Computed values

Fe3Cd2B2 (space group Cmmm), on the lattice of Fe3Al2B2
functional: r²SCAN
calculated band gap Eg: 0.0 eV

Ti8Ge (space group I4/mmm)
functional: PET-MAD-S 1.6 (machine-learned potential)
frequency of the lowest Γ-point optical mode (negative values denote imaginary frequencies): 127.3 cm⁻¹

NiO (space group R-3m)
functional: RS-DDH
highest spin magnetic moment among all atomic sites: 1.583 μ_B
lab value: ordered moment = 1.94 μB (for Ni, 2 K, neutron powder diffraction)

PtNi4 (space group Immm)
functional: BEEF-vdW
remark: doubtful: it includes the strain energy of another functional's geometry
E_f: 0.0 eV per atom

TaMo2B2 (space group P4/mbm), +1.6% (001) biaxial strain
functional: GGA-PBEsol
density of states N(E) averaged over approximately EF ± 0.2 eV: 0.541 states/eV per atom
mean biaxial stress (tension positive): 9.136 GPa

Li4TeO5 (space group I4/m)
functional: HISS
calculated direct gap Eg,dir: 5.834 eV

Zr2Si (space group I4/mcm)
functional: r2SCAN+D3(BJ)
density of states N(E) averaged over approximately EF ± 0.2 eV: 0.438 states/eV per atom

BaAgAuSiTe3Se (space group P1)
functional: HSE
calculated band gap Eg: 0.9 eV

SrLa2TiO6 (space group R-3)
functional: GGA-PBEsol
frequency of the lowest Γ-point optical mode (negative values denote imaginary frequencies): 113.4 cm⁻¹
average electronic part of the relative permittivity: 5.057
polarization-averaged long-wavelength refractive index: 2.249
ne − no: -0.019

ordered In0.5Al0.5As0.25Sb0.75 (space group Fmm2), in the unit cell of Ga2Al2AsSb3
functional: r²SCAN
average distance from each atom to its closest neighbor: 2.522 Å
avg. NN distance at the In site (4 neighbors): 2.684 Å

ilmenite-type ZnSiO3 (space group R-3)
functional: SOGGA
volume: 9 Å³/atom
lab value: ZnSiO3 (C2/c): volume = 11.05 Å³/atom (diffraction)

In6CN2 (space group C2/m)
functional: GGA-PBEsol
E_f: 0.4 eV per atom

Nb5CN4 (space group R-3m)
functional: SevenNet-0 (machine-learned potential)
E_f: -0.8 eV per atom

Ti7As (space group I4/mmm)
functional: PET-MAD-S 1.6 (machine-learned potential)
K0: 98 GPa

BaLa2Ir (space group R-3m), (0001)-plane biaxial strain: +1%, cell clamped out of plane
functional: vdW-DF-cx
density of states N(E) averaged over approximately EF ± 0.2 eV: 0.921 states/eV per atom
average Fermi velocity: 3.009 10⁵ m/s
strain energy: 1.834 meV atom⁻¹
mean biaxial stress (tension positive): 0.737 GPa

NbNi8 (space group I4/mmm), +1.5% (100) biaxial strain
functional: SevenNet-l3i5 (machine-learned potential)
volume: 12 Å³/atom

Ge2Sn4Se5Te (space group P3m1)
functional: GW (G₀W₀@HSE06)
calculated band gap Eg: 0.5 eV

Sr2TcO4 (space group I4/mmm)
functional: DFT-LDA
density of states N(E) averaged over approximately EF ± 0.2 eV: 0.302 states/eV per atom

IrSi4O10 (space group P4/ncc), in the unit cell of CoSi4O10
functional: r2SCAN+D3(BJ)
total magnetic moment per atom: 0.2 Bohr magnetons per atom

3R delafossite YCuO2, +3% (0001) biaxial strain
functional: PET-OMAD-S+D3(BJ) (machine-learned potential)
volume: 15 Å³/atom

Cd3S2Te (space group Cm), +1.5% (001) biaxial strain
functional: GGA-PBEsol
electron effective mass m*: 0.08 mₑ

SiTe2 (space group Pa-3), -1.6% [111] uniaxial strain
functional: HISS
calculated band gap Eg: 0.0 eV

Ga2Al2NAs3 (space group P-4m2)
functional: GAM
median photon energy of the optical transitions: 4.465 eV

TaHg5 (space group P4/mmm), in the unit cell of TaAu5
functional: r²SCAN
density of states N(E) averaged over approximately EF ± 0.2 eV: 0.487 states/eV per atom